Computed values

| crystal | symmetry | system | method | atomic volume [A^3/atom] | lab value |
|---|---|---|---|---|---|
| rhombohedral GeBi2SeTe3 | R3m, no. 160 | +3.6% biaxial strain in the (11-20) plane | BEEF-vdW | 35.5 | - |
| trigonal In3PAs2 | P3m1, no. 156 | - | DFT-PBEsol | 27.2 | - |
| orthorhombic RuHf3N4 | Cmmm, no. 65 | - | r2SCAN+rVV10 | 11.3 | - |
| Li2NbBiO6 | R-3 | - | optPBE-vdW | 11.6 | - |
| orthorhombic PdY2Ge | Amm2, no. 38 | - | SCAN | 22.6 | - |
| CsAgCl2 | R-3m | - | DFT-PBEsol | 47.1 | CsAgCl2 (Cmcm): volume 29.84 Å³/atom (diffraction) |
| tetragonal GaIn4P4As | I-4m2, no. 119 | at 1 GPa | PET-OMAD-S (machine-learned potential) | 24.5 | - |
| monoclinic GeSi2C3 | Cm, no. 8 | +2% biaxial strain in the (001) plane | PET-OMat-S (machine-learned potential) | 11.8 | - |
| tetragonal ordered Ga0.75Al0.25P | P-4m2, no. 115 | +1.5% biaxial strain in the (001) plane | BEEF-vdW | 21.3 | - |
| cubic CeO2 | - | -2.4% biaxial strain in the (001) plane | optB86b-vdW+U | 13.2 | unstrained CeO2 (Fm-3m): volume 13.18 Å³/atom (298 K, diffraction) |
| rhombohedral Au6Nb2Ta | R-3m, no. 166 | at 4 GPa | DFT-HSE06 | 16.8 | - |
| cubic ZnK2MgH6 | Fm-3m, no. 225 | - | PBEsol+D3(BJ) | 11.1 | - |